Simulation summary

r2SCAN+U gives the manganese iron oxide Mn2FeO3 in Cmcm a density of 4.76 g/cm^3 and an E_compound − E_competing phases of 37 meV per atom.
Boltzmann equation in r2SCAN gives Li6Hf2Zr5TiNi8In6Pb2 in Cm (temperature: 300) a r2SCAN BTE lattice thermal conductivity at 300 K, averaged over x, y and z of 4.18 W/mK, a κ_lat along the lowest-conductivity axis (T = 300 K, BTE, r²SCAN) of 3.54 W/mK, a ratio of largest to smallest principal lattice thermal conductivity at 300 K from the phonon Boltzmann equation at the r²SCAN level of 1.43, a mean relative phonon linewidth at 300 K (BTE, r2SCAN) of 0.60 % and an off-diagonal share of the lattice thermal conductivity at 300 K from r2SCAN Boltzmann transport of 5.32 %.
DFT-r2SCAN gives the calcium zirconium antimonide CaZrSb in P4/nmm a density of 5.23 g/cm^3, a crystal binding energy relative to isolated atoms of 4.35 eV per atom and a DOS(E_F) of 0.271 per eV per atom.
DFT-HSE06 gives pyrochlore gadolinium stannate a calculated direct gap E_g^dir of 4.53 eV and a calculated E_g (with SOC) of 4.52 eV. In experiments on it, the band gap is 4.9 eV (experimental value quoted from Pei et al.).